Computed values

Q: What does r²SCAN give for Au1 F6 Hf1 Rb3 [No. 127]?
A: The volume is 22 Å³/atom.

Task: estimate the r²SCAN result for H6 Tc1 Y2 Zr2 [No. 139].
Answer: E_f -0.6 eV atom⁻¹

Task: estimate the r²SCAN result for C1 N4 Th1 Zr1 [No. 164].
Answer: net magnetic moment μ 0.0 μB per atom

Q: What does isotropic Eliashberg theory in PBEsol give for Pt1 Sb2 Zr6 [No. 189]?
A: The superconducting T_c within the isotropic approximation to Eliashberg theory is 0.2 K.

Q: What does r²SCAN give for NaSbTe2 [Fdd2]?
A: The r2SCAN starting-point direct band gap is 1.02 eV.
In the lab, NaSbTe2 (alloy, Fm-3m) shows a band gap of 0.47 eV.

Task: estimate the r²SCAN result for ordered Hf0.25Zr0.5Ti0.25 [No. 187].
Answer: volume 22 Å³/atom

Task: estimate the HSE06 result for HgIn2S4 thiospinel.
Answer: net magnetic moment μ 0.0 μB per atom

Q: What does r²SCAN give for Lu3Y2Ge3 [P63/mcm]?
A: The calculated band gap is 0.0 eV.

Task: estimate the r²SCAN result for K2 Li1 O4 V1 [No. 12].
Answer: volume 15 Å³/atom
Experimentally, it has a volume of 15.24 Å³/atom (diffraction).

Task: estimate the r²SCAN result for K2PtCl6-type Tl2ZrCl6.
Answer: volume 28 Å³/atom

Q: What does Boltzmann equation in PET-MAD, on a structure that the potential relaxed and DFT didn't give for As2 Ga2 Si1 [No. 160] (temperature: 300, grain: 50)?
A: The direction-averaged κ_L for 50 nm grains at 300 K from the phonon BTE with an MLIP is 8.64 W m-1 K-1.

Task: estimate the r2SCAN, from the optical spectrum result for CuBe [Pm-3m].
Answer: free-carrier plasma frequency ω_p 9.73 eV

Q: What does PBEsol give for Be3 Co2 Sc1 [No. 191]?
A: The E_f is -0.3 eV atom⁻¹.

Task: estimate the r²SCAN result for Br1 H3 Sr2 [No. 164].
Answer: electronic dielectric constant 3.89, frequency of the lowest Γ-point optical mode 87 cm-1, highest Γ-point phonon frequency including LO–TO splitting 1088 cm-1 and mean polar phonon frequency 158 cm-1

Q: What does r²SCAN give for Br1 Cl2 Ge1 K1 [No. 33]?
A: The calculated E_g (direct) is 3.41 eV.

Q: What does PBEsol give for In4 Na1 Yb1 [No. 187]?
A: The bulk resistivity at room temperature is 27 micro-ohm cm.

Q: What does HSE06 give for K2Ti2O5 [C2/m]?
A: The E_f is -2.8 eV atom⁻¹.

Task: estimate the r²SCAN result for Li1 N3 Th2 [No. 164].
Answer: volume 16 Å³/atom

Q: What does HSE06 give for BiHg2BeF7 [Cc]?
A: The calculated E_g (direct) is 3.85 eV, the calculated band gap including spin-orbit coupling is 3.78 eV, the theoretical density is 6.65 g/cm³ and the energy above the lowest-energy combination of other phases is 37 meV/atom.

Q: What does r²SCAN give for O4 Ti1 Zn2 [No. 74]?
A: The CBM effective mass is 1.08 m0.

Task: estimate the r²SCAN result for Bi1 Li1 S2 [No. 227].
Answer: volume 22 Å³/atom

Task: estimate the r²SCAN result for Ba2 O6 Te1 Tl1 [No. 225].
Answer: volume 16 Å³/atom

Q: What does r2SCAN+rVV10 give for Ag1 Pt2 S3 [No. 186]?
A: The net magnetic moment μ is 0.0 μB per atom.

Task: estimate the a constant relaxation time in r2SCAN with spin-orbit coupling result for cubic NiP2 (temperature: 300).
Answer: undoped Seebeck coefficient at 300 K 87 uV/K

Q: What does r2SCAN+D4 give for tetradymite-type Bi2Te2Se [R-3m]?
A: The calculated E_g (direct) is 0.61 eV.
Measurements on it find a band gap of 0.3 eV.

Q: What does phonons alone in r2SCAN, at 300 K give for L21 YPd2In?
A: The electron mean free path at 300 K is 5.3 nm.

Q: What does r2SCAN+rVV10 give for Bi1 Cu1 Hg1 S3 [No. 160]?
A: The calculated E_g (direct) is 0.32 eV.

Q: What does r²SCAN give for Ba1 H6 Ir1 Na1 [No. 216]?
A: The theoretical density is 5.04 g/cm³, the energy above the lowest-energy combination of other phases is -28 meV/atom and the cohesive energy is 3.32 eV atom⁻¹.

Q: What does r2SCAN, at 300 K with vibrations give for PrNi5 [P6/mmm]?
A: The equilibrium volume at 300 K (r2SCAN + phonons) is 14.02 Å³/atom.
As measured, it has a volume of 14.12 Å³/atom (diffraction).

Task: estimate the r2SCAN+rVV10 result for Br8 Ga2 Mg1 [No. 2].
Answer: theoretical density 4.00 g/cm³, energy above the lowest-energy combination of other phases 5 meV/atom and cohesive energy 2.93 eV atom⁻¹

Task: estimate the r2SCAN, for the best-conducting or the mean polarisation result for Bi1 Te2 Y1 [No. 63].
Answer: lowest plasmon energy (best-conducting or mean polarization) 15.96 eV

Task: estimate the r²SCAN result for LaC2 [Cmcm].
Answer: calculated band gap 0.0 eV
In experiments on LaC2 (phase not stated), the band gap is 0 eV (a metal, no gap).